DFT results

CoAg in P-6m2, no. 187; DFT (LDA); total magnetic moment per atom 0.8 μ_B/atom
Mg2SeSO8 in Amm2, no. 38; DFT-PBEsol; formation enthalpy -1.7 eV atom⁻¹
Ba3ZrHf2O9 in Cmmm; DFT-PBEsol; computed Eg 3.3 eV
Mo3CrN4 in P-6m2, no. 187, +1.6% biaxial strain in the (0001) plane, other dimensions held; optB88-vdW; electronic density of states near the Fermi level (within about 0.2 eV) 0.546 states/eV per atom
Mn2NiS2Se in P3m1, +2% biaxial strain in the (11-20) plane; PET-OMat-S (machine-learned potential); average volume per atom 16 Å³/atom
InGa2AlP4 in Cm, no. 8; DFT (LDA); computed Eg 1.0 eV
L12 FePd3 in Pm-3m; DFT-r2SCAN; electronic density of states near the Fermi level (within about 0.2 eV) 0.617 states/eV per atom; average electron speed at the Fermi level 3.882 10⁵ m/s; spin polarization near EF -48.93 %; largest on-site spin moment 3.506 μ_B; vs lab value: ordered moment 2.7 μB (Cu3Au type, for Fe)
CoAl2 in Fddd; PW91; electronic density of states near the Fermi level (within about 0.4 eV) 0.617 states/eV per atom
CdCr2Se4 in Fd-3m, on the lattice of CuCr2Se4; DFT-PBE; total magnetic moment per atom 0.9 μ_B/atom; vs lab value: unstrained CdCr2Se4 (Fd-3m): saturation moment per atom 0.8443 μB (single crystal, 4.5 K, dc saturation magnetization at 60 kOe)
NbWO4 in Cmmm; PET-MAD-S 1.6 (machine-learned potential); softest optical mode frequency at q = 0 (negative if unstable) 108.3 cm-1
Y2C3 (diyttrium tricarbide) in I-43d, no. 220, +1.5% biaxial strain in the (001) plane; DFT-PBEsol; average volume per atom 14 Å³/atom
ScInAl2N4 in Aem2, no. 39; DFT-PBE; D_calc 4.381 g/cm³; mean nearest-neighbor separation 1.967 Å; a 6.715 Å; lattice parameter b 6.628 Å; lattice parameter c 9.188 Å
2H-zinc monosulfide, -1.5% biaxial strain in the (0001) plane; Stillinger-Weber (force field); energy difference ΔE with respect to the unstrained lattice 3.491 meV per atom; mean in-plane normal stress in the tension-positive convention -2.075 GPa
cubic caesium lead chloride in Pm-3m, no. 221; DFT-PBE (remark: without LO-TO splitting); highest optical phonon frequency at Γ 103 cm-1
ScAlN2 in Pna21; PET-OMat-S (machine-learned potential); average volume per atom 12 Å³/atom
OsSbS in P21/c, +3% uniaxial strain along [100]; DFT-PBEsol; a 6.398 Å; lattice parameter b 6.094 Å; lattice parameter c 6.227 Å; D_calc 10.21 g/cm³; mean nearest-neighbor separation 2.443 Å; minimum distance from Os to its nearest neighbors 2.348 Å; vs lab value: unstrained OsSbS (arsenopyrite type, P21/c): density 10.35 g/cm³ (298 K, X-ray density)